Compound & Symmetry & Case & Theory & Result & experiment \\
\hline
Ca2B2SiO7 & P-421m & - & DFT-HSE06 & calculated lowest direct band-gap energy E$_{dir}$ 7.840 eV & - \\
thallium(I) arsenate (Tl$_3$AsO$_4$) & P$\bar{4}$3n & - & DFT-HSE06 & calculated lowest direct band-gap energy E$_{dir}$ 2.394 eV & - \\
CBr$_3$F$_3$Ge & C2/m & - & r²SCAN+D3(BJ) & calculated lowest direct band-gap energy E$_{dir}$ 3.869 eV & - \\
Ga$_3$AlP$_2$As$_2$ & Fmm2 & biaxially strained by +0.5% in the (100) plane & v2-sregTM & calculated lowest direct band-gap energy E$_{dir}$ 1.533 eV & - \\
xenon difluoride (XeF$_2$) & I4/mmm & ε_[001] = -0.75%, uniaxial & DD-PBE0 & calculated lowest direct band-gap energy E$_{dir}$ 7.288 eV & - \\
Ag$_2$HgGeSOTe$_2$ & P1 & biaxially strained by -0.5% in the (001) plane & DFT-HSE06 & calculated lowest direct band-gap energy E$_{dir}$ 0.314 eV & - \\
YAlO$_2$S & P4mm & biaxially strained by -2.4% in the (001) plane & DFT-HSE06 & calculated lowest direct band-gap energy E$_{dir}$ 4.644 eV; median energy of optical transitions 9.615 eV; energy difference ΔE with respect to the unstrained lattice 18.41 meV atom⁻¹; mean biaxial stress (tension positive) -8.601 GPa & - \\
MgTl2CdF6 & P4/mmm & at 12 GPa & DFT-HSE06 & calculated lowest direct band-gap energy E$_{dir}$ 5.065 eV; hole effective mass (harmonic mean over directions) 1.458 m_0 & - \\
α-boron & R$\bar{3}$m & biaxially strained by +1.6% in the (11$\bar{2}$0) plane & PBE0 & calculated lowest direct band-gap energy E$_{dir}$ 3.176 eV & B (amorphous): smallest direct gap 1.38 eV (film, from spectral dependence of imaginary permittivity, optical constants) \\
cubic double perovskite BYNO & - & - & DFT (LDA) & calculated lowest direct band-gap energy E$_{dir}$ 3.016 eV & band gap 3.8 eV (powder, diffuse reflectance) \\
zinc germanate (Zn$_2$GeO$_4$) & I$\bar{4}$2d & - & DFT-r2SCAN & calculated lowest direct band-gap energy E$_{dir}$ 2.524 eV & Zn2GeO4 (R-3): band gap 4.4 eV (powder, diffuse reflectance) \\
stannite Cu$_2$CdGeTe$_4$ & - & biaxially strained by +2.4% in the (001) plane & DFT-HSE06 & calculated lowest direct band-gap energy E$_{dir}$ 0.592 eV; energy difference ΔE with respect to the unstrained lattice 6.143 meV atom⁻¹; mean biaxial stress (tension positive) 1.391 GPa & - \\